Task: estimate the r²SCAN+D4 result for bixbyite In2O3 in Ia-3.
Answer: enthalpy of formation -1.90 eV/atom
When In2O3 (Ia-3) is measured, the formation enthalpy is -926 kJ/mol, or -1.92 eV/atom (C-M2O3 type, 298 K).

Task: estimate the PBE+D3(BJ) result for Al8S3Se5 in Pm (+0.8% biaxial strain in the (001) plane).
Answer: conduction-band effective mass 0.49 m_0

Task: estimate the PBE result for Cd2Mg2SSeTe2 in Pmm2.
Answer: conduction-band effective mass 0.14 m_0

Task: estimate the r2SCAN result for CdMgSSe in P3m1 (+0.5% uniaxial strain along [1-100]).
Answer: computed Eg (direct) 1.680 eV

Q: What does PBEsol give for CuS in P42/mmc (-1.6% uniaxial strain along [100])?
A: The lattice parameter c is 5.963 angstrom, the crystal density is 4.613 g/cm^3, the average nearest-neighbor distance ⟨dNN⟩ is 2.257 angstrom, the minimum first-shell coordination distance d_min of S is 2.254 angstrom and the longest S bond length in the first coordination shell is 2.267 angstrom.
When unstrained CuS (covellite, P63/mmc) is measured, the density is 4.8 g/cm³.

Task: estimate the PBE result for Ba2BiO6Sc in P4/mmm.
Answer: crystal density 6.701 g/cm^3, average nearest-neighbor distance ⟨dNN⟩ 2.271 angstrom, unit-cell parameter a 4.265 angstrom, lattice parameter c 8.509 angstrom and mean bond length between the Bi site and its 6 nearest neighbours 2.120 angstrom

Q: What does GFN1-xTB (tight binding) give for RuO2 in P42/mnm (-2.4% biaxial strain in the (001) plane)?
A: The strain energy Es is 10.71 meV per atom and the average in-plane stress (σxx + σyy)/2 (tensile > 0) is -7.910 GPa.

Task: estimate the rSCAN result for Ga6PSbTe4 in C2/m (remark: doubtful: it includes the strain energy of another functional's geometry).
Answer: enthalpy of formation -0.14 eV/atom

Task: estimate the PBE result for HoMnAl3Si in Pmma.
Answer: unit-cell parameter a 7.473 angstrom, b-axis lattice constant 4.077 angstrom and lattice parameter c 6.637 angstrom

Q: What does PBEsol give for beta-Mo2N (+3% biaxial strain in the (001) plane)?
A: The volume is 12.1 Å3/atom.
As measured, unstrained Mo2N (I41/amd) has a volume of 11.76 Å³/atom (diffraction).

Task: estimate the PBEsol result for AlO3Y in P63/mmc (on the lattice of YScO3).
Answer: computed E_gap 2.57 eV

Task: estimate the r2SCAN result for TaW in Cmmm.
Answer: lowest optical-branch frequency at the BZ center (negative for an imaginary mode) 143.0 cm⁻¹

Q: What does PBEsol give for Zr2Au in I4/mmm (remark: doubtful)?
A: The DOS within ~0.2 eV of EF is 0.531 states/eV per atom.

Task: estimate the LDA result for an isolated sheet of GeSe (+0.75% biaxial strain in its plane).
Answer: average nearest-neighbor distance ⟨dNN⟩ 2.538 angstrom, thickness between the outermost atoms 2.830 angstrom, minimum first-shell coordination distance d_min of Se 2.538 angstrom and longest Se bond length in the first coordination shell 2.594 angstrom

Task: estimate the SevenNet-l3i5 (machine-learned potential) result for Ag2Li in P2/m.
Answer: lowest optical-branch frequency at the BZ center (negative for an imaginary mode) 49.49 cm⁻¹

Task: estimate the PET-OMAD-S (machine-learned potential) result for Au3CuSn2 in Immm.
Answer: enthalpy of formation -0.12 eV/atom

Task: estimate the MACE-MPA-0 (machine-learned potential) result for Si4TaTi in C2/m (+1% biaxial strain in the (001) plane).
Answer: volume 14.6 Å3/atom

Q: What does LDA (VWN) give for Al6Cu2NiRu3 in Cmmm (-3.6% uniaxial strain along [010])?
A: The DOS within ~0.4 eV of EF is 0.320 states/eV per atom.

Q: What does mBJ give for CdMg2O4Zn in R-3m?
A: The computed E_gap is 3.42 eV.

Task: estimate the PBEsol result for an isolated sheet of InSbTe3 (on the lattice of BiSbTe3).
Answer: average nearest-neighbor distance ⟨dNN⟩ 2.970 angstrom, thickness between the outermost atoms 6.972 angstrom and mean bond length between the In site and its 6 nearest neighbours 3.006 angstrom

Task: estimate the revTPSS result for m-HfO2.
Answer: computed E_gap 3.98 eV
Experiment gives it a band gap of 5.8 eV (monoclinic).

Q: What does PBEsol give for rocksalt AsLa in Fm-3m (-3.6% biaxial strain in the (001) plane, other dimensions held) (remark: doubtful)?
A: The DOS within ~0.2 eV of EF is 0.127 states/eV per atom.

Q: What does PBEsol give for Ir2NiPtSi4 in Amm2 (-2.4% biaxial strain in the (010) plane)?
A: The volume is 13.1 Å3/atom.

Q: What does PBEsol give for CoPbTh in P-62m?
A: The enthalpy of formation is -0.30 eV/atom.